Calculated properties

Ba₂LaRuO₆ (space group P1̄, triclinic) / hybrid DFT (HSE06) / average volume per atom 15.5 Å³/atom [measured: volume 15.59 Å³/atom (diffraction)]
TiSn₂S₄Se₂ (space group Cm, monoclinic) / r2SCAN+D3(BJ) / average volume per atom 23.2 Å³/atom